Relaxed structures from a DFT study of Ir on Ga's site in GaN (P63mc)

They can include metastable forms and reference structures, such as a clean host or a free molecule. Learned potentials proposed many of the starting structures, and made any amorphous part.

A periodic cell (Ga35IrN36, charge +4), relaxed in DD-RSH-CAM with forces of up to 0.17 eV/Å left:
72
Lattice="9.5516 0 0 4.7758 8.2719 0 0 0 10.3689" pbc="T T T"
Ga 6.291 1.902 0.036
Ga 4.787 4.603 0.012
Ga 11.236 4.64 0.05
Ga 7.877 4.653 0.038
Ga 6.38 7.24 0.037
Ga 12.751 7.252 0.035
Ga 9.567 7.36 0.026
Ga 3.273 1.899 0.051
N 9.567 1.844 1.795
N 7.955 4.602 1.949
N 6.375 7.342 1.946
N 3.191 1.845 1.966
N 6.369 1.849 1.957
N 4.778 4.595 1.954
N 11.153 4.591 1.965
N 12.746 7.342 1.953
N 9.56 7.355 1.963
Ga 7.844 0.847 2.64
Ga 1.683 0.854 2.62
Ga 4.771 0.902 2.625
Ga 3.2 3.684 2.63
Ga 6.359 3.691 2.625
Ga 9.544 3.781 2.62
Ga 4.785 6.416 2.623
Ga 7.981 6.441 2.618
Ga 11.131 6.434 2.624
N 1.596 0.919 4.533
N 7.964 0.919 4.541
N 9.555 3.677 4.535
N 4.785 0.92 4.557
N 3.193 3.681 4.562
N 6.372 3.683 4.559
N 4.786 6.433 4.555
N 7.972 6.44 4.551
N 11.15 6.437 4.555
Ga 9.559 1.841 5.137
Ga 3.199 1.851 5.176
Ga 6.359 1.857 5.181
Ga 4.781 4.597 5.195
Ga 7.952 4.606 5.178
Ga 11.162 4.602 5.177
Ga 6.375 7.337 5.176
Ga 12.748 7.332 5.18
Ga 9.562 7.356 5.196
N 3.186 1.836 7.147
N 9.546 1.829 7.119
N 4.774 4.59 7.148
N 7.956 4.598 7.143
N 11.146 4.591 7.145
N 6.371 7.342 7.142
N 9.558 7.353 7.148
N 6.364 1.841 7.155
N 12.738 7.34 7.152
Ga 1.597 0.905 7.629
Ga 7.946 0.906 7.618
Ga 9.547 3.681 7.633
Ga 7.974 6.437 7.749
Ga 4.773 0.908 7.761
Ga 3.188 3.677 7.761
Ga 6.362 3.685 7.759
Ga 4.783 6.42 7.758
Ga 11.136 6.43 7.76
N 4.782 0.919 9.732
N 1.545 1.025 9.724
N 9.614 3.581 9.716
N 3.193 3.682 9.728
N 6.381 3.688 9.724
N 4.793 6.441 9.723
N 7.986 6.445 9.72
N 11.146 6.437 9.731
N 8.013 0.956 9.82
Ir 9.554 1.835 10.312

A periodic cell (Ga35IrN36, charge +4, net moment 2 μB), relaxed in DD-RSH-CAM:
72
Lattice="9.5516 0 0 4.7758 8.2719 0 0 0 10.3689" pbc="T T T"
Ga 3.277 1.898 0.038
Ga 6.292 1.895 0.042
Ga 4.78 4.596 0.007
Ga 7.874 4.647 0.039
Ga 11.243 4.644 0.036
Ga 6.371 7.247 0.04
Ga 12.748 7.255 0.042
Ga 9.555 7.352 0.025
N 9.56 1.839 1.794
N 3.191 1.843 1.954
N 6.367 1.843 1.96
N 4.78 4.594 1.951
N 7.956 4.594 1.951
N 11.154 4.592 1.951
N 6.368 7.344 1.951
N 12.742 7.343 1.959
N 9.554 7.35 1.962
Ga 1.703 0.855 2.627
Ga 4.778 0.903 2.619
Ga 7.848 0.85 2.641
Ga 3.202 3.684 2.624
Ga 6.358 3.684 2.626
Ga 9.555 3.799 2.627
Ga 4.78 6.416 2.625
Ga 7.975 6.439 2.62
Ga 11.133 6.438 2.618
N 1.599 0.923 4.535
N 7.968 0.922 4.548
N 9.56 3.679 4.534
N 4.782 0.921 4.553
N 3.194 3.681 4.557
N 6.374 3.682 4.558
N 4.785 6.434 4.557
N 7.969 6.437 4.554
N 11.15 6.434 4.553
Ga 9.562 1.843 5.135
Ga 3.204 1.852 5.18
Ga 6.356 1.855 5.178
Ga 4.784 4.599 5.194
Ga 7.952 4.605 5.178
Ga 11.167 4.603 5.181
Ga 6.373 7.338 5.176
Ga 12.746 7.331 5.177
Ga 9.559 7.355 5.192
N 3.191 1.84 7.149
N 6.367 1.84 7.147
N 9.554 1.837 7.117
N 4.783 4.597 7.146
N 7.961 4.596 7.149
N 11.152 4.596 7.149
N 12.74 7.348 7.146
N 6.372 7.35 7.148
N 9.555 7.352 7.145
Ga 1.606 0.916 7.627
Ga 7.953 0.913 7.615
Ga 9.558 3.686 7.628
Ga 4.781 0.908 7.757
Ga 3.199 3.682 7.758
Ga 6.366 3.68 7.76
Ga 4.781 6.427 7.76
Ga 7.972 6.438 7.757
Ga 11.139 6.439 7.756
N 4.783 0.912 9.728
N 3.192 3.679 9.723
N 6.378 3.678 9.726
N 4.784 6.438 9.726
N 7.972 6.439 9.725
N 11.143 6.441 9.727
N 1.521 0.98 9.763
N 8.03 0.961 9.766
N 9.568 3.582 9.759
Ir 9.55 1.836 10.33

A periodic cell (Ga35IrN36, charge -4), relaxed in DD-RSH-CAM with forces of up to 0.11 eV/Å left:
72
Lattice="9.5516 0 0 4.7758 8.2719 0 0 0 10.3689" pbc="T T T"
Ga 2.972 1.856 0.043
Ga 11.106 4.527 0.002
Ga 12.768 7.41 -0.001
Ga 6.236 7.512 0.045
Ir 10.067 1.531 0.299
N 6.37 1.826 1.962
N 4.78 4.584 1.954
N 7.963 4.584 1.96
N 11.151 4.595 1.979
N 9.564 7.334 1.97
N 12.729 7.332 1.975
N 3.29 1.844 2.064
N 6.403 7.244 2.063
N 9.443 1.886 2.325
Ga 1.571 0.922 2.393
Ga 4.812 0.899 2.606
Ga 7.93 0.9 2.609
Ga 3.191 3.663 2.588
Ga 6.381 3.659 2.579
Ga 9.545 3.692 2.605
Ga 4.779 6.42 2.587
Ga 7.985 6.397 2.602
Ga 11.149 6.419 2.59
N 1.615 0.903 4.524
N 3.185 3.702 4.543
N 4.748 6.413 4.541
N 4.807 0.888 4.564
N 7.91 0.883 4.588
N 6.372 3.668 4.552
N 9.554 3.729 4.586
N 7.996 6.413 4.559
N 11.137 6.431 4.563
Ga 3.198 1.835 5.1
Ga 9.545 1.836 5.059
Ga 6.373 7.335 5.096
Ga 6.36 1.827 5.228
Ga 4.778 4.59 5.195
Ga 7.961 4.598 5.226
Ga 11.146 4.601 5.212
Ga 9.554 7.345 5.235
Ga 12.725 7.339 5.212
N 9.507 1.849 7.03
N 3.215 1.875 7.023
N 6.341 7.281 7.017
N 4.771 4.585 7.136
N 11.143 4.6 7.147
N 12.719 7.331 7.147
N 6.335 1.837 7.161
N 7.934 4.6 7.158
N 9.529 7.352 7.187
Ga 1.576 0.909 7.542
Ga 4.716 0.938 7.848
Ga 7.964 0.924 7.81
Ga 9.539 3.648 7.813
Ga 3.174 3.659 7.779
Ga 6.359 3.668 7.806
Ga 4.775 6.431 7.779
Ga 7.903 6.454 7.847
Ga 11.131 6.427 7.852
N 1.904 0.718 9.297
N 7.858 0.879 9.68
N 3.198 3.699 9.713
N 6.36 3.674 9.748
N 9.531 3.79 9.678
N 4.754 6.4 9.712
N 4.74 0.956 9.79
N 7.906 6.436 9.782
N 11.141 6.429 9.785
Ga 6.38 1.814 10.361
Ga 4.771 4.591 10.359
Ga 7.98 4.588 10.359
Ga 9.513 7.365 10.359

A periodic cell (Ga35IrN36, charge -3, net moment 1 μB), relaxed in DD-RSH-CAM:
72
Lattice="9.5516 0 0 4.7758 8.2719 0 0 0 10.3689" pbc="T T T"
Ga 12.815 7.44 0.012
Ga 6.281 7.458 0.031
Ir 9.611 1.482 0.533
N 3.215 1.823 1.938
N 6.357 1.825 1.933
N 4.781 4.573 1.95
N 7.959 4.607 1.955
N 11.156 4.606 1.955
N 6.4 7.278 2.006
N 9.558 7.341 1.955
N 12.718 7.289 1.983
Ga 1.59 0.892 2.518
Ga 7.969 0.891 2.522
N 9.542 1.939 2.506
Ga 4.785 0.91 2.568
Ga 3.176 3.656 2.564
Ga 6.388 3.658 2.566
Ga 9.556 3.769 2.629
Ga 4.781 6.418 2.582
Ga 7.975 6.418 2.598
Ga 11.144 6.421 2.592
N 1.645 0.892 4.547
N 4.787 0.909 4.533
N 7.923 0.886 4.549
N 3.19 3.678 4.529
N 6.381 3.675 4.531
N 4.782 6.419 4.54
N 9.561 3.762 4.604
N 7.98 6.433 4.556
N 11.141 6.434 4.554
Ga 9.558 1.847 5.027
Ga 3.197 1.831 5.165
Ga 6.374 1.829 5.17
Ga 4.784 4.586 5.175
Ga 7.96 4.611 5.215
Ga 11.16 4.611 5.214
Ga 6.379 7.349 5.167
Ga 12.737 7.347 5.175
Ga 9.56 7.351 5.205
N 9.549 1.857 7.032
N 3.206 1.85 7.103
N 6.352 1.847 7.11
N 4.778 4.585 7.125
N 7.938 4.609 7.144
N 11.167 4.606 7.144
N 6.363 7.33 7.102
N 12.741 7.329 7.11
N 9.553 7.35 7.16
Ga 1.571 0.931 7.705
Ga 7.984 0.928 7.721
Ga 4.777 0.926 7.797
Ga 3.185 3.671 7.781
Ga 6.372 3.671 7.782
Ga 9.552 3.665 7.797
Ga 4.779 6.43 7.77
Ga 7.942 6.442 7.829
Ga 11.16 6.437 7.827
N 1.692 0.878 9.564
N 7.888 0.88 9.587
N 4.782 0.943 9.741
N 3.192 3.684 9.728
N 6.373 3.683 9.729
N 9.55 3.86 9.656
N 4.779 6.402 9.708
N 7.92 6.473 9.766
N 11.184 6.462 9.765
Ga 3.127 1.831 10.334
Ga 6.435 1.827 10.331
Ga 7.993 4.603 10.349
Ga 11.115 4.59 10.35
Ga 9.553 7.356 10.348
Ga 4.782 4.589 10.357

A periodic cell (Ga35IrN36, charge -2), relaxed in DD-RSH-CAM with forces of up to 0.18 eV/Å left:
72
Lattice="9.5516 0 0 4.7758 8.2719 0 0 0 10.3689" pbc="T T T"
Ga 6.302 7.418 0.014
Ga 12.807 7.408 0.007
Ir 9.561 1.481 0.494
N 3.191 1.818 1.928
N 6.37 1.819 1.927
N 4.78 4.569 1.948
N 7.957 4.61 1.948
N 11.154 4.607 1.945
N 9.555 7.343 1.945
N 6.389 7.297 1.986
N 12.723 7.295 1.976
N 9.555 1.935 2.38
Ga 1.61 0.87 2.576
Ga 4.781 0.912 2.558
Ga 7.951 0.868 2.57
Ga 3.173 3.658 2.564
Ga 6.388 3.659 2.564
Ga 9.555 3.778 2.623
Ga 4.78 6.411 2.583
Ga 7.97 6.424 2.587
Ga 11.142 6.423 2.585
N 4.785 0.918 4.523
N 7.94 0.902 4.549
N 3.189 3.676 4.526
N 6.38 3.674 4.526
N 4.784 6.422 4.538
N 7.974 6.44 4.543
N 11.145 6.44 4.542
N 1.631 0.904 4.553
N 9.56 3.752 4.583
Ga 9.56 1.862 5.074
Ga 3.199 1.838 5.173
Ga 6.372 1.836 5.173
Ga 4.784 4.586 5.173
Ga 7.959 4.614 5.202
Ga 11.16 4.614 5.202
Ga 6.378 7.348 5.174
Ga 12.741 7.347 5.174
Ga 9.559 7.355 5.188
N 9.553 1.869 7.045
N 3.194 1.842 7.117
N 6.365 1.84 7.118
N 4.779 4.584 7.123
N 7.938 4.612 7.13
N 11.169 4.611 7.132
N 6.36 7.344 7.109
N 12.746 7.342 7.11
N 9.554 7.352 7.141
Ga 1.559 0.935 7.723
Ga 7.999 0.932 7.724
Ga 4.779 0.922 7.779
Ga 3.183 3.674 7.777
Ga 6.375 3.674 7.776
Ga 9.552 3.687 7.792
Ga 4.779 6.428 7.768
Ga 7.947 6.444 7.805
Ga 11.159 6.442 7.804
N 1.594 0.904 9.616
N 7.98 0.899 9.619
N 9.552 3.879 9.65
N 4.785 0.942 9.727
N 3.188 3.68 9.725
N 6.378 3.679 9.725
N 4.782 6.396 9.71
N 7.928 6.485 9.745
N 11.185 6.479 9.745
Ga 3.13 1.832 10.327
Ga 6.439 1.831 10.327
Ga 7.991 4.614 10.342
Ga 11.12 4.606 10.341
Ga 9.557 7.358 10.346
Ga 4.783 4.579 10.357

A periodic cell (Ga35IrN36, charge -1, net moment 1 μB), relaxed in DD-RSH-CAM with forces of up to 0.20 eV/Å left:
72
Lattice="9.5516 0 0 4.7758 8.2719 0 0 0 10.3689" pbc="T T T"
Ir 9.545 1.741 0.255
N 3.183 1.835 1.946
N 6.375 1.837 1.945
N 9.555 7.354 1.946
N 12.738 7.364 1.949
N 4.778 4.595 1.95
N 7.96 4.609 1.955
N 11.147 4.609 1.953
N 6.372 7.363 1.951
N 9.556 1.882 2.29
Ga 1.612 0.916 2.627
Ga 4.779 0.923 2.567
Ga 7.947 0.917 2.628
Ga 3.179 3.677 2.575
Ga 6.378 3.678 2.576
Ga 9.553 3.734 2.638
Ga 4.78 6.443 2.571
Ga 7.96 6.442 2.577
Ga 11.151 6.441 2.576
N 4.785 0.922 4.529
N 3.191 3.683 4.535
N 6.377 3.683 4.535
N 4.784 6.436 4.53
N 7.97 6.441 4.537
N 11.15 6.442 4.536
N 1.624 0.912 4.58
N 7.947 0.913 4.579
N 9.561 3.721 4.591
Ga 9.561 1.853 5.147
Ga 3.204 1.846 5.181
Ga 6.363 1.846 5.181
Ga 4.783 4.598 5.172
Ga 7.961 4.61 5.194
Ga 11.158 4.611 5.194
Ga 6.378 7.346 5.18
Ga 12.741 7.346 5.179
Ga 9.559 7.358 5.177
N 3.201 1.843 7.12
N 6.357 1.843 7.122
N 9.556 1.837 7.1
N 4.778 4.59 7.129
N 7.952 4.595 7.135
N 11.157 4.595 7.136
N 6.369 7.329 7.117
N 9.555 7.349 7.136
N 12.74 7.331 7.119
Ga 1.593 0.914 7.729
Ga 7.969 0.917 7.723
Ga 4.779 0.919 7.779
Ga 3.187 3.673 7.773
Ga 6.371 3.674 7.773
Ga 9.554 3.663 7.777
Ga 4.78 6.428 7.769
Ga 7.96 6.428 7.784
Ga 11.15 6.428 7.783
N 1.678 0.856 9.623
N 7.9 0.869 9.625
N 4.786 0.924 9.732
N 3.191 3.676 9.727
N 6.373 3.678 9.727
N 9.553 3.761 9.678
N 4.784 6.421 9.723
N 7.964 6.432 9.733
N 11.158 6.432 9.734
Ga 3.163 1.829 10.343
Ga 6.397 1.834 10.343
Ga 6.371 7.367 10.345
Ga 12.749 7.365 10.345
Ga 4.781 4.59 10.359
Ga 7.986 4.582 10.356
Ga 11.127 4.577 10.355
Ga 9.558 7.35 10.352

A periodic cell (Ga35IrN36, charge -1, net moment 3 μB), relaxed in DD-RSH-CAM:
72
Lattice="9.5516 0 0 4.7758 8.2719 0 0 0 10.3689" pbc="T T T"
Ir 9.559 1.83 0.079
N 4.779 4.596 1.95
N 9.555 7.353 1.949
N 3.188 1.835 1.952
N 6.369 1.835 1.953
N 7.964 4.596 1.956
N 11.145 4.595 1.955
N 6.376 7.35 1.954
N 12.734 7.35 1.954
N 9.554 1.836 2.199
Ga 1.607 0.911 2.614
Ga 4.779 0.92 2.583
Ga 7.952 0.911 2.614
Ga 3.184 3.673 2.581
Ga 6.375 3.673 2.581
Ga 9.555 3.688 2.618
Ga 4.78 6.44 2.579
Ga 7.965 6.433 2.582
Ga 11.146 6.432 2.582
N 4.784 0.92 4.539
N 3.194 3.682 4.536
N 6.374 3.681 4.537
N 4.784 6.436 4.536
N 7.971 6.438 4.54
N 11.149 6.438 4.539
N 1.619 0.912 4.574
N 7.949 0.912 4.574
N 9.56 3.7 4.578
Ga 3.199 1.843 5.183
Ga 6.367 1.843 5.183
Ga 9.559 1.839 5.162
Ga 4.784 4.6 5.177
Ga 7.962 4.604 5.185
Ga 11.157 4.604 5.186
Ga 6.378 7.349 5.184
Ga 12.74 7.348 5.184
Ga 9.559 7.356 5.184
N 3.2 1.848 7.123
N 6.356 1.847 7.124
N 9.554 1.836 7.127
N 4.779 4.594 7.132
N 7.948 4.601 7.127
N 11.16 4.6 7.127
N 6.37 7.335 7.125
N 12.738 7.335 7.125
N 9.555 7.353 7.14
Ga 1.605 0.913 7.752
Ga 4.778 0.923 7.788
Ga 7.951 0.913 7.751
Ga 3.189 3.676 7.776
Ga 6.369 3.676 7.775
Ga 9.555 3.684 7.758
Ga 4.779 6.432 7.773
Ga 7.962 6.432 7.788
Ga 11.148 6.43 7.788
N 1.729 0.846 9.654
N 7.836 0.848 9.654
N 4.783 0.928 9.737
N 3.196 3.681 9.73
N 6.372 3.68 9.73
N 9.557 3.816 9.661
N 4.783 6.436 9.726
N 7.966 6.433 9.733
N 11.155 6.431 9.736
Ga 3.186 1.834 10.357
Ga 6.379 1.834 10.358
Ga 4.783 4.601 10.36
Ga 7.975 4.597 10.359
Ga 11.141 4.594 10.359
Ga 6.38 7.362 10.358
Ga 9.558 7.355 10.354
Ga 12.739 7.363 10.359

A periodic cell (Ga35IrN36, charge +1, net moment 1 μB), relaxed in HSE06 with forces of up to 0.28 eV/Å left:
72
Lattice="9.5516 0 0 4.7758 8.2719 0 0 0 10.3689" pbc="T T T"
Ga 3.222 1.837 0.01
Ga 6.357 1.877 0.007
Ga 7.905 4.634 0.014
Ga 11.151 4.625 0.006
Ga 6.383 7.283 0.018
Ga 12.75 7.336 0.005
N 6.372 1.841 1.948
N 9.579 1.839 1.897
N 4.762 4.588 1.942
N 11.139 4.596 1.947
N 9.551 7.351 1.945
N 12.737 7.353 1.945
N 3.19 1.831 1.951
N 7.946 4.596 1.954
N 6.368 7.331 1.957
Ga 1.619 0.891 2.585
Ga 4.783 0.913 2.591
Ga 7.952 0.912 2.577
Ga 3.178 3.672 2.592
Ga 6.354 3.679 2.593
Ga 9.543 3.7 2.581
Ga 4.772 6.422 2.592
Ga 7.967 6.431 2.598
Ga 11.141 6.437 2.588
N 1.595 0.921 4.534
N 4.784 0.923 4.539
N 7.976 0.932 4.531
N 3.183 3.679 4.54
N 6.365 3.685 4.538
N 9.553 3.675 4.533
N 4.778 6.434 4.538
N 7.969 6.439 4.541
N 11.149 6.441 4.538
Ga 3.192 1.843 5.17
Ga 6.371 1.849 5.165
Ga 9.565 1.844 5.178
Ga 4.772 4.598 5.179
Ga 7.954 4.602 5.167
Ga 11.148 4.602 5.17
Ga 6.371 7.347 5.168
Ga 9.557 7.358 5.179
Ga 12.742 7.355 5.165
N 3.183 1.83 7.127
N 6.363 1.839 7.122
N 4.758 4.587 7.132
N 7.94 4.594 7.119
N 11.133 4.595 7.13
N 6.361 7.331 7.12
N 9.547 7.349 7.133
N 12.732 7.349 7.125
N 9.561 1.836 7.165
Ga 1.617 0.884 7.736
Ga 7.945 0.914 7.715
Ga 9.532 3.702 7.735
Ga 4.777 0.915 7.757
Ga 3.169 3.668 7.764
Ga 6.353 3.678 7.763
Ga 4.769 6.424 7.762
Ga 7.957 6.428 7.766
Ga 11.138 6.434 7.759
N 1.673 0.811 9.72
N 4.799 0.924 9.72
N 7.957 0.944 9.711
N 3.157 3.666 9.723
N 6.349 3.692 9.72
N 9.484 3.763 9.718
N 4.775 6.432 9.72
N 7.974 6.437 9.715
N 11.152 6.449 9.718
Ir 9.608 1.849 10.268
Ga 4.751 4.593 10.36
Ga 9.552 7.355 10.364

A periodic cell (Ga35IrN36, charge +1, net moment 1 μB), relaxed in DD-RSH-CAM with forces of up to 0.32 eV/Å left:
72
Lattice="9.5516 0 0 4.7758 8.2719 0 0 0 10.3689" pbc="T T T"
Ga 3.217 1.83 0.005
Ga 6.361 1.871 0.005
Ga 7.904 4.636 0.015
Ga 11.156 4.63 0.008
Ga 6.379 7.285 0.014
Ga 12.755 7.329 0.005
N 3.188 1.831 1.949
N 6.372 1.84 1.948
N 9.573 1.849 1.899
N 4.763 4.587 1.942
N 11.141 4.599 1.949
N 9.55 7.351 1.946
N 12.738 7.353 1.947
N 7.944 4.599 1.956
N 6.366 7.334 1.955
Ga 1.616 0.894 2.582
Ga 4.782 0.914 2.589
Ga 7.95 0.913 2.578
Ga 3.178 3.672 2.59
Ga 6.355 3.679 2.593
Ga 9.543 3.708 2.583
Ga 4.772 6.421 2.591
Ga 7.965 6.435 2.597
Ga 11.141 6.44 2.588
N 1.593 0.922 4.533
N 4.784 0.923 4.539
N 7.976 0.931 4.532
N 3.182 3.678 4.54
N 6.365 3.683 4.54
N 9.553 3.677 4.535
N 4.778 6.432 4.538
N 7.968 6.44 4.541
N 11.149 6.441 4.539
Ga 3.191 1.841 5.169
Ga 6.371 1.847 5.165
Ga 9.564 1.845 5.178
Ga 4.771 4.596 5.178
Ga 7.953 4.602 5.167
Ga 11.147 4.602 5.17
Ga 6.369 7.346 5.165
Ga 9.556 7.357 5.178
Ga 12.742 7.354 5.164
N 3.183 1.829 7.128
N 6.366 1.837 7.125
N 4.759 4.584 7.133
N 7.941 4.594 7.12
N 11.135 4.596 7.131
N 6.361 7.331 7.118
N 9.547 7.349 7.133
N 12.734 7.348 7.125
N 9.562 1.839 7.165
Ga 1.616 0.883 7.736
Ga 7.951 0.913 7.713
Ga 9.534 3.705 7.735
Ga 4.779 0.914 7.757
Ga 3.17 3.667 7.763
Ga 6.355 3.677 7.763
Ga 4.771 6.422 7.761
Ga 7.957 6.429 7.764
Ga 11.14 6.436 7.758
N 1.661 0.809 9.717
N 4.801 0.922 9.72
N 7.971 0.934 9.713
N 3.156 3.662 9.724
N 6.353 3.688 9.721
N 9.486 3.772 9.725
N 4.776 6.424 9.719
N 7.972 6.438 9.716
N 11.154 6.452 9.718
Ir 9.6 1.865 10.276
Ga 4.752 4.586 10.359
Ga 9.552 7.354 10.364
